When BiNbO4 [C2/c] is calculated with PBEsol, the conduction-band effective mass is 1.12 m_e.

When AuGeIn2Sr [I4mm] is calculated with LDA, the lowest optical-branch frequency at the BZ center (negative for an imaginary mode) is 48.86 1/cm.

When B2InSZr4 [P-6m2] is calculated with PBEsol, the room-temperature resistivity is 46.9 μΩ-cm.

We ran vdW-DF2 on Ga2MgSe3Te [P1] (uniaxially strained by +1.5% along [010]) and found that its theoretical energy band gap is 1.00 eV.

When Mg2O6SiSn [R3] is calculated with mBJ, the conduction-band effective mass is 0.48 m_e.

We ran r2SCAN+rVV10 on Rb2ZnGeSe4 [I-42m] (-3% biaxial strain in the (100) plane) and found that its strain energy is 11.66 meV per atom and its average of the two in-plane principal stresses (tension taken as positive) is -2.356 GPa.

We ran LDA on Ga2MgN4Si [Pmm2] and found that its volume is 10.8 Å³/atom.

We ran HSE06+BSE on BCd2Cl2CsO3 [R32] and found that its binding energy Eb of the lowest-energy direct exciton is 1.172 eV, its E_opt (first bright exciton) is 3.768 eV and its BSE refractive index at 589 nm is 1.719.

We ran r2SCAN+D3(BJ) on CdLiSb [P6_3mc] and found that its theoretical Eg^dir is 0.506 eV.

When In2Y6Ga3Si [I4mm] is calculated with SevenNet-l3i5 (machine-learned potential), the E_form is -0.60 eV/atom.

We ran r²SCAN on Mg2O5W [Cmcm] and found that its volume is 12.0 Å³/atom.

When Ag2HgGeTe2Se2 [C2] is calculated with r²SCAN, the E_form is -0.18 eV/atom.

We ran SevenNet-0 (machine-learned potential) on NbNi4Ga [C2/m] and found that its E_form is -0.29 eV/atom.

When CoNiPd2 [C2/m] is calculated with PBEsol, the lowest optical-branch frequency at the BZ center (negative for an imaginary mode) is 125.9 1/cm.

We ran SCAN+rVV10 on Ag2Al2La [I4/mmm] (-1.5% equibiaxial strain in (110)) and found that its density of states within about 0.2 eV of the Fermi energy is 0.543 states/eV per atom, its strain energy is 3.239 meV per atom and its average of the two in-plane principal stresses (tension taken as positive) is -1.696 GPa.

We ran HISS on Pd3V [Pm-3m] (remark: not the ground state; doubtful) and found that its magnetic moment is 0.79 μ_B/atom.

We ran r²SCAN on HfSi2V2Zr [I4mm] (constrained to the HfZrNb2Si2 lattice) and found that its mean distance to the closest neighbouring atom is 2.699 Å and its mean distance between the vanadium site and the 8 closest atoms is 2.675 Å.

When HfIn4Ta [P4/mmm] (+1% equibiaxial strain in (001)) is calculated with PBEsol (remark: without LO-TO splitting), the ω_max(Γ) is 170 1/cm.

When GeLiP [R3m] is calculated with BEEF-vdW, the conduction-band effective mass is 0.29 m_e.

We ran PBEsol on FeMnZn4 [P4/mmm] (uniaxially strained by +1.6% along [100]) and found that its lowest optical-branch frequency at the BZ center (negative for an imaginary mode) is 77.46 1/cm.

We ran PET-OMat-S+D3(BJ) (machine-learned potential) on Hf2SSe3 [P-3m1] and found that its elastic constant C44 is 15.14 GPa, its highest Γ-point phonon frequency of the simulation cell is 288.1 1/cm, its HfS2–HfSe2 mixing energy (P-3m1 endmembers as reference) is 3.576 meV per atom and its Poisson's ratio (Voigt–Reuss–Hill average) is 0.207.

When Au2HgScSi2 [P-6m2] (+3% equibiaxial strain in (0001)) is calculated with HLE17, the density of states within about 0.2 eV of the Fermi energy is 0.331 states/eV per atom.

When glaserite-type Cs3Mo2NaO8 is calculated with WC (remark: doubtful: it includes the strain energy of another functional's geometry), the E_form is -2.14 eV/atom. Experimentally, it has a formation enthalpy of -3000 kJ/mol for Cs3Mo2NaO8 (glaserite type, powder, 298.15 K, solution calorimetry in 2 M HNO3).

When Zn2Y [Fd-3m] is calculated with MS2, the E_form is -0.36 eV/atom. In experiments on Zn2Y (Imma), the formation enthalpy is -143.8 kJ/mol (powder, 298 K, zinc vapour pressure by dew point).